{"formula": "AsP", "sg": "Pnma, no. 62", "xc": "DFT-HSE06", "calculated band gap [eV]": 0.0, "experiment": "P0.5As0.5 (alloy, Cmce): band gap 0.26 eV (absorption edge from polarised infrared reflection)"}
{"formula": "Ba4PoS3", "sg": "C2/m, no. 12", "xc": "r2SCANh", "calculated band gap [eV]": 2.3}
{"formula": "CaHfZr2C2N2", "sg": "R3m", "xc": "DFT-r2SCAN", "calculated band gap [eV]": 0.0}
{"formula": "NaMgSb", "sg": "P4/nmm, no. 129", "xc": "DFT-HSE06", "calculated band gap [eV]": 1.6}
{"formula": "Cs2PtBr2Cl4", "sg": "I4/mmm", "xc": "HSEsol", "calculated band gap [eV]": 2.8}
{"formula": "Co4GeP3", "sg": "P21/m, no. 11", "xc": "DFT-HSE06", "calculated band gap [eV]": 0.0}
{"formula": "KNaCu2TeS", "sg": "Pmmn, no. 59", "xc": "r2SCANh", "calculated band gap [eV]": 2.3}
{"formula": "FeW4(N3)23NBr", "sg": "P1, no. 1", "xc": "DFT-HSE06", "calculated band gap [eV]": 1.8}
{"formula": "thallium(I) trithiocarbonate", "sg": "C2/c, no. 15", "xc": "evGW0", "calculated band gap [eV]": 2.7}
{"formula": "anatase-type zirconia", "xc": "DFT-HSE06", "calculated band gap [eV]": 5.5, "experiment": "ZrO2 (P21/c): band gap 5.5 eV"}
{"formula": "Sr5LaV2O7N3", "sg": "P21, no. 4", "xc": "DFT-HSE06", "calculated band gap [eV]": 3.3}
{"formula": "Na2SiTe3", "sg": "P42/mcm", "xc": "DFT-r2SCAN", "calculated band gap [eV]": 0.8}
{"formula": "MgHfGe3O9", "sg": "R-3, no. 148", "xc": "DD-r2SCANH with spin-orbit coupling", "calculated band gap [eV]": 7.4}
{"formula": "lead(II) oxide", "sg": "P4/ncc, no. 130", "xc": "HSE06+D3", "calculated band gap [eV]": 2.3, "experiment": "PbO (tetragonal, P4/nmm): band gap 1.9 eV (indirect)"}
{"formula": "Y10O9(O2)6", "sg": "P1", "xc": "DFT-HSE06", "calculated band gap [eV]": 5.5}
{"formula": "CsBeSiH5", "sg": "C2/m, no. 12", "xc": "G0W0 with spin-orbit coupling", "calculated band gap [eV]": 5.9}